[HSE06] Cs2SiP2 (space group Ibam): cell volume per atom = 33.6 Å³/atom [observed: volume = 32.66 Å³/atom (diffraction)]
[r2SCAN+rVV10] ThFe2Si (space group Cmcm): cell volume per atom = 17.2 Å³/atom
[r2SCAN] (10-11)-oriented LaPd5 surface (space group P6/mmm): E_surf = 1.51 J m⁻²
[r2SCAN] Hf4Zr2N5 (space group C2/m): shear elastic modulus = 132 GPa, tensile modulus = 335 GPa